Computed values

compound; symmetry; case; experiment; functional; remark; result
zinc cadmium selenide (ZnCd3Se4); #215; -; -; DFT-r2SCAN; -; "elastic constant C44 25.61 GPa; Poisson's ratio (Hill average) 0.352; longitudinal speed of sound in a polycrystal 3.785 km/s; transverse speed of sound in a polycrystal 1.808 km/s; elastic Debye temperature 201.3 K"
chromium niobium oxide (CrNbO4); #119; +3% (001) biaxial strain; -; DFT-PBEsol; -; "density of states within about 0.2 eV of the Fermi level 0.106 states/eV per atom; spin polarisation near the Fermi level 68.42 %; largest spin moment on one atom 2.343 μB; energy relative to the unstrained cell 23.47 meV/atom; mean in-plane stress, positive in tension 10.63 GPa"
GeBi2S2Te2; -; sheet; -; DFT-PBE; doubtful; ionization energy 5.32 eV
InAlGa2N3P; #6; -1% (001) biaxial strain; -; SevenNet-0 (machine-learned potential); -; volume 14.4 Å³ per atom
TiMo2 intermetallic; #69; +1% (010) biaxial strain; -; DFT-PBEsol; -; volume 15.5 Å³ per atom
BiSbTe3; #160; applied [11-20]–[1-100] shear of +4.5%; -; HSE03; doubtful: the gap is so narrow that the bands may be crossed or inverted; calculated band gap 0.08 eV
B6P; #166; uniaxial ε_[0001] = +1%, ε_⊥ = 0; unstrained B6P (boron carbide type, R-3m): band gap 3.3 eV (300 K, indirect, E perpendicular to c, optical absorption); DFT-HSE06; -; calculated band gap 3.21 eV
V3Pb intermetallic; #194; -0.5% (0001) biaxial strain; unstrained V3Pb (Pm-3n): volume 15.04 Å³/atom (diffraction); DFT-r2SCAN; -; volume 16.0 Å³ per atom